PBE0 run on T′-Nd2CuO4 (I4/mmm) finished: lattice constant a = 3.950 Å, lattice constant c = 12.230 Å; vs observed: a = 3.938, c = 12.14 Å (20 K, diffraction)
r2SCAN+D4 run on CsCl-type PtSc finished: lattice constant a = 3.275 Å; vs observed: a = 3.268 Å
optB86b-vdW run on PtTe (R-3m) finished: lattice constant a = 3.990 Å, lattice constant c = 20.152 Å; vs observed: a = 3.953, c = 19.794 Å (single crystal, 200 K, single-crystal X-ray diffraction)
LAK run on AuCdCsS2 (Cmme) finished: lattice constant a = 6.843 Å, lattice constant b = 14.166 Å, lattice constant c = 6.212 Å; vs observed: a = 6.583, b = 14.055, c = 6.037 Å (diffraction, on the paper's own axes)
r2SCAN0 run on sodium ditungstate (Na2W2O7) (Cmce) finished: lattice constant a = 7.174 Å, lattice constant b = 11.821 Å, lattice constant c = 14.684 Å; vs observed: a = 7.216, b = 11.899, c = 14.716 Å (diffraction, on the paper's own axes)
vdW-DF3-opt2 run on cubic BaZrO3 (Pm-3m) finished: lattice constant a = 4.199 Å; vs observed: a = 4.192 Å (cubic perovskite)
optB86b-vdW run on α-calcium finished: lattice constant a = 5.454 Å; vs observed: a = 5.58 Å
SCAN run on α-Sr3(PO4)2 (R-3m) finished: lattice constant a = 5.364 Å, lattice constant c = 19.756 Å; vs observed: a = 5.388, c = 19.786 Å (palmierite)
optB88-vdW run on niobium triselenide (NbSe3) (P2_1/m) finished: lattice constant a = 10.164 Å, lattice constant b = 3.514 Å, lattice constant c = 15.713 Å, cell angle β = 108.09 degrees
r2SCAN run on stephanite (Ag5SbS4) finished: lattice constant a = 7.790 Å, lattice constant b = 12.387 Å, lattice constant c = 8.811 Å; vs observed: a = 7.833, b = 12.458, c = 8.527 Å (single crystal, 293 K, single-crystal X-ray diffraction, on the paper's own axes)
r2SCAN+D3 run on Al2NiY (Cmcm) finished: lattice constant a = 4.010 Å, lattice constant b = 10.220 Å, lattice constant c = 6.803 Å
SCAN run on cesium hexaiodostannate double perovskite finished: lattice constant a = 11.775 Å; vs observed: a = 11.653 Å (powder, diffraction)
r2SCAN+D3 run on cubic cesium lead chloride (Pm-3m) finished: lattice constant a = 5.643 Å; vs observed: a = 5.599 Å (cubic perovskite, above 47 C)
BLYP run on 2H-WSe2 (P63/mmc) (remark: it relaxed far from the starting structure) finished: lattice constant a = 3.409 Å, lattice constant c = 25.776 Å; vs observed: a = 3.286 Å (2H)
r2SCAN run on CsYTe3O8 (R-3) finished: lattice constant a = 7.336 Å, lattice constant c = 29.126 Å; vs observed: a = 7.377, c = 28.933 Å (298 K, diffraction)
optB86b-vdW run on Rh2Si (Pnma) finished: lattice constant a = 5.425 Å, lattice constant b = 3.946 Å, lattice constant c = 7.417 Å; vs observed: a = 5.41, b = 3.93, c = 7.38 Å (X-ray diffraction, on the paper's own axes)
vdW-DF-cx run on CoZr2 (I4/mcm) finished: lattice constant a = 6.263 Å, lattice constant c = 5.424 Å; vs observed: a = 6.36, c = 5.514 Å (303 K, powder XRD)
SCAN run on PrLuSe3 (Cmcm) finished: lattice constant a = 4.028 Å, lattice constant b = 13.067 Å, lattice constant c = 9.938 Å; vs observed: a = 4.005, b = 12.996, c = 9.865 Å (193 K, diffraction, on the paper's own axes)
r2SCAN+D4 run on copper indium telluride (CuInTe2) (I-42d) finished: lattice constant a = 6.207 Å, lattice constant c = 12.432 Å; vs observed: a = 6.179, c = 12.365 Å (chalcopyrite, 298 K)
rev-vdW-DF2 run on chalcopyrite silver aluminum telluride finished: lattice constant a = 6.365 Å, lattice constant c = 12.153 Å; vs observed: a = 6.3 Å (chalcopyrite, 300 K)
PBE run on ZnCs2Ge3Te8 (P2_12_12_1) finished: lattice constant a = 8.315 Å, lattice constant b = 14.109 Å, lattice constant c = 19.006 Å; vs observed: a = 8.134, b = 13.114, c = 18.826 Å (293 K, diffraction, on the paper's own axes)
r2SCAN run on Pb2Nb2O3(SeO3)4 (C2/c) finished: lattice constant a = 26.686 Å, lattice constant b = 7.062 Å, lattice constant c = 7.706 Å, cell angle β = 94.37 degrees
RPBE run on CaTe2O5 (P21/c) finished: lattice constant a = 10.050 Å, lattice constant b = 6.142 Å, lattice constant c = 11.254 Å, cell angle β = 112.21 degrees
HSE06 run on wurtz-stannite copper zinc silicon sulfide finished: lattice constant a = 7.358 Å, lattice constant b = 6.480 Å, lattice constant c = 6.151 Å; vs observed: a = 7.437, b = 6.4, c = 6.139 Å (296 K, diffraction, on the paper's own axes)